When Cu2P (Fm-3m) is calculated with r2SCAN (remark: without LO-TO splitting), the highest-frequency Γ mode without LO–TO splitting is 278 cm⁻¹.

When intermetallic ScLaYAg (P4mm) is calculated with PBEsol (remark: without LO-TO splitting), the highest-frequency Γ mode without LO–TO splitting is 168 cm⁻¹.

When sodium silver aluminum chloride (NaAg₂AlCl₆) (R3) is calculated with PBEsol (remark: without LO-TO splitting), the highest-frequency Γ mode without LO–TO splitting is 336 cm⁻¹.

When intermetallic Ti₃Pd₅ (P4/mmm) (+1.6% biaxial strain in the (110) plane) is calculated with MEAM (force field) (remark: without LO-TO splitting), the highest-frequency Γ mode without LO–TO splitting is 253 cm⁻¹.

When intermetallic MnCuGa (P6₃/mmc) (+0.8% biaxial strain in the (11-20) plane) is calculated with r2SCAN (remark: without LO-TO splitting), the highest-frequency Γ mode without LO–TO splitting is 268 cm⁻¹.

When carborundum (P3m1) (+3% biaxial strain in the (11-20) plane) is calculated with GFN1-xTB (tight binding) (remark: without LO-TO splitting), the highest-frequency Γ mode without LO–TO splitting is 705 cm⁻¹. When unstrained SiC (3C (zinc blende), F-43m) is measured, the highest zone-centre phonon is 797.5 cm⁻¹ (292 K, FTIR reflectance).

We ran rev-vdW-DF2 on alpha-tungsten(VI) chloride (at 8 GPa) (remark: without LO-TO splitting) and found that its highest-frequency Γ mode without LO–TO splitting is 434 cm⁻¹. When WCl6 (R-3) at ambient pressure is measured, the highest zone-centre phonon is 409 cm⁻¹ (powder, 295 K, FT-Raman).

When intermetallic MgSn₂Bi₂ (Cmc2₁) is calculated with r2SCAN (remark: doubtful: it relaxed to a cell whose proportions differ from the given one's by over 8%; without LO-TO splitting), the highest-frequency Γ mode without LO–TO splitting is 179 cm⁻¹.

When Zn₆SSe₄Te (P3m1) is calculated with PET-MAD-S 1.6 (machine-learned potential) (remark: without LO-TO splitting), the highest-frequency Γ mode without LO–TO splitting is 314 cm⁻¹.

When molybdenum tin platinum sulfide (MoSnPtS₆) (Cm) is calculated with r2SCAN+rVV10 (remark: without LO-TO splitting), the highest-frequency Γ mode without LO–TO splitting is 366 cm⁻¹.

We ran PET-MAD-S 1.6+D3(BJ) (machine-learned potential) on TeAsCl (P3m1) (remark: without LO-TO splitting) and found that its highest-frequency Γ mode without LO–TO splitting is 232 cm⁻¹.

We ran r2SCAN on indium gallium aluminum nitride (InGaAl₂N₄) (Cm) (remark: without LO-TO splitting) and found that its highest-frequency Γ mode without LO–TO splitting is 753 cm⁻¹.

When copper silicide (Cu₃Si₂) (R3̄m) (+1.12% shear strain between [0001] and [1-100]) is calculated with PBEsol (remark: without LO-TO splitting), the highest-frequency Γ mode without LO–TO splitting is 342 cm⁻¹.

When La2AsS (P4/mmm) is calculated with PET-OMAD-S (machine-learned potential) (remark: without LO-TO splitting), the highest-frequency Γ mode without LO–TO splitting is 193 cm⁻¹.

When Ag₂SrGeSi (I4mm) is calculated with PET-OMat-S (machine-learned potential) (remark: without LO-TO splitting), the highest-frequency Γ mode without LO–TO splitting is 320 cm⁻¹.

We ran SevenNet-l3i5 (machine-learned potential) on Ti3C2N (P-3m1) (+2.4% uniaxial strain along [1-100]) (remark: without LO-TO splitting) and found that its highest-frequency Γ mode without LO–TO splitting is 658 cm⁻¹.

When Ba4MgSn (P4/mmm) is calculated with HISS (remark: without LO-TO splitting), the highest-frequency Γ mode without LO–TO splitting is 161 cm⁻¹.

We ran PBEsol on Hf2GaGe3 (R-3m) (remark: without LO-TO splitting) and found that its highest-frequency Γ mode without LO–TO splitting is 293 cm⁻¹.

When scandium tin antimonide (Sc₂SnSb) (R3̄m) is calculated with MACE-MPA-0 (machine-learned potential) (remark: without LO-TO splitting), the highest-frequency Γ mode without LO–TO splitting is 205 cm⁻¹.

We ran PET-MAD-S 1.6 (machine-learned potential) on lead titanium fluoride (PbTiF₆) (Fm3̄m) (on the lattice of CaTiF6) (remark: without LO-TO splitting) and found that its highest-frequency Γ mode without LO–TO splitting is 737 cm⁻¹.

We ran PET-OMAD-S (machine-learned potential) on AlGa5N6 (R3) (remark: without LO-TO splitting) and found that its highest-frequency Γ mode without LO–TO splitting is 679 cm⁻¹.

We ran WC on magnesium zinc selenide (MgZnSe₂) (P3m1) (remark: without LO-TO splitting) and found that its highest-frequency Γ mode without LO–TO splitting is 297 cm⁻¹.

We ran r2SCAN+rVV10 on InGeSbSe₄ (R3m) (remark: without LO-TO splitting) and found that its highest-frequency Γ mode without LO–TO splitting is 220 cm⁻¹.

We ran vdW-DF2 on intermetallic VNi₂Ag (P4/mmm) (remark: without LO-TO splitting) and found that its highest-frequency Γ mode without LO–TO splitting is 253 cm⁻¹.